Simulation summary

Measurements on unstrained LaCrGe3 (hexagonal BaNiO3-type, P63/mmc) find an ordered moment of 1.25 μB (for Cr). According to LDA, LaCrGe$_3$ in P6$_3$/mmc (under biaxial strain of -3% in the (10$\bar{1}$0) plane) has a density of states N(E) averaged over approximately E$_F$ ± 0.2 eV of 0.551 states/eV per atom, a degree of spin polarisation around E$_F$ of 16.97 % and a maximum local spin moment of 0.993 μ_B.
According to SevenNet-l3i5 (machine-learned potential), CuScGaO$_4$ in R3m has a B$_0$ of 165 GPa.
At the PBEsol level, Li$_2$PbO$_2$ in P2$_1$2$_1$2$_1$ shows a lowest q = 0 optical phonon frequency ν$_{opt}$ (minus sign if imaginary) of 36.54 cm⁻¹.
According to PBEsol, WTi3Si4 in Pm (+1% uniaxial strain along [100]) has a longest Si–X distance (X = first-shell neighbor) of 2.731 Å and an average Poisson strain of -0.263 %.
According to PBE+U, Na$_6$TiCrO$_7$ in Pc has a maximum local spin moment of 1.940 μ_B.
According to PET-OMAD-S (machine-learned potential), CsCl-type PtAl ((001) biaxial strain, ε$_∥$ = +1.5%, ε$_⊥$ = 0) has a strain energy of 7.007 meV per atom and a ⟨σ$_∥$⟩ (tension positive) of 5.031 GPa.
According to mBJ, CoMgCr$_4$O$_8$ in F$\bar{4}$3m (remark: not the ground state) has a maximum local spin moment of 2.801 μ_B.
When MnO4W (P2/c) is measured, the ordered moment is 4.6 μB (for Mn, at a low temperature, by neutron powder diffraction, on a polycrystal). According to TPSS, MnO₄W in P2/c (spins ferromagnetic) has a maximum local spin moment of 3.992 μ_B.
According to PBEsol, Ni$_3$Hg$_2$Ga in P4/mmm (under uniaxial strain of +1.5% in the [110] direction) has a density of states N(E) averaged over approximately E$_F$ ± 0.2 eV of 0.578 states/eV per atom.
According to PBEsol, Sc2Al2C2Sn in R3m has a mean atomic volume of 17 Å3/atom.
When TiO2 (anatase, I41/amd) is measured, the smallest direct gap is 3.98 eV (experiment quoted from earlier work). At the HSE06 level, TiO$_2$ (titania) in C2/c shows a calculated E$_g$ (direct) of 5.227 eV.
According to PBEsol, MgCdZn$_2$O$_4$ in Amm2 has a calculated E$_g$ (direct) of 0.662 eV.